DFT results

According to DFT (PBEsol), Ga substituting for In in Pd2InO4 (space group C2/c) (1 in 4) has an electronic density of states near the Fermi level (within about 0.4 eV) of 0.339 states/eV per atom. At the AM05 level, neutral C at an interstitial site in hexagonal YNiP (space group P63/mmc) (calculated in a cell of 36 atoms) shows an electronic density of states near the Fermi level (within about 0.4 eV) of 0.475 states/eV per atom. At the r2SCAN meta-GGA level, Pt substituting for Co in VIrCo (space group P63/mmc) (1 in 12) shows an electronic density of states near the Fermi level (within about 0.4 eV) of 0.712 states/eV per atom. According to HSEsol, a neutral missing Ga atom in hexagonal LaGa3 (space group P63/mmc) (calculated in a cell of 24 atoms) has an electronic density of states near the Fermi level (within about 0.4 eV) of 0.323 states/eV per atom. At the optB88-vdW level, tetragonal Sr8BiSb5 (space group I-4) shows an electronic density of states near the Fermi level (within about 0.4 eV) of 0.760 states/eV per atom. According to r²SCAN+rVV10, substitutional Hf on the Ti site (site 3 of 3) in rhombohedral CrTi3TaC5 (space group R3m) (on 1 of 12 sublattice sites) has an electronic density of states near the Fermi level (within about 0.4 eV) of 0.283 states/eV per atom, a spin polarization near EF of 38.14 %, a total spin magnetic moment of the cell of 8.951 Bohr magnetons and a largest atomic spin magnetic moment of 2.170 Bohr magnetons. According to HSE06 hybrid DFT, substitutional Cu on the Rh site (next to 2 Rh and 6 Sn) in rhombohedral Rh3Sn4 (space group R-3m) (on 1 of 12 sublattice sites) has an electronic density of states near the Fermi level (within about 0.4 eV) of 0.312 states/eV per atom. At the rev-vdW-DF2 level, substitutional Pt on the Ag site (next to 2 Ag, 4 Al and 6 Zn) in monoclinic Ag3Zn4Al2 (space group C2/m) (on 1 of 12 sublattice sites) shows an electronic density of states near the Fermi level (within about 0.4 eV) of 0.288 states/eV per atom. At the HSE12s level, neutral N at an interstitial site in tetragonal MgIn5Se8 (space group I-4m2) (calculated in a cell of 28 atoms) shows an electronic density of states near the Fermi level (within about 0.4 eV) of 0.120 states/eV per atom. According to HSE06 hybrid DFT, Si substituting for Ge in YPt2Ge (space group Pnma) (1 in 8) has an electronic density of states near the Fermi level (within about 0.4 eV) of 0.284 states/eV per atom. At the SOGGA level, a neutral Ge-on-Ni antisite (next to 6 Ga, 1 Ge and 6 Ni) in Ni4Ga3Ge (space group R3) (32-atom cell) shows an electronic density of states near the Fermi level (within about 0.4 eV) of 0.352 states/eV per atom. According to HSE06 hybrid DFT, orthorhombic NbCo (space group Pmma) has an electronic density of states near the Fermi level (within about 0.4 eV) of 0.709 states/eV per atom. At the MS1 level, a neutral missing Nb atom in cubic NbW3 (space group Fm-3m) (calculated in a cell of 32 atoms) shows an electronic density of states near the Fermi level (within about 0.4 eV) of 0.542 states/eV per atom. According to r²SCAN+D3(BJ)-ATM, neutral B at an interstitial site in tetragonal Ba2Cu4SnSb3 (space group P-4m2) (calculated in a cell of 30 atoms) has an electronic density of states near the Fermi level (within about 0.4 eV) of 0.329 states/eV per atom. At the HSE06 hybrid DFT level, substitutional Mo on the Ti site in trigonal TiNbSi (space group P31m) (on 1 of 9 sublattice sites) shows an electronic density of states near the Fermi level (within about 0.4 eV) of 0.506 states/eV per atom. At the WC level, gamma′-Ni3Al shows an electronic density of states near the Fermi level (within about 0.4 eV) of 0.945 states/eV per atom, a spin polarization near EF of -24.43 % and a largest atomic spin magnetic moment of 0.259 Bohr magnetons. When Ni3Al (Pm-3m) is measured, the ordered moment is 0.075 μB (cubic Cu3Au type (L1_2), for Ni, magnetisation).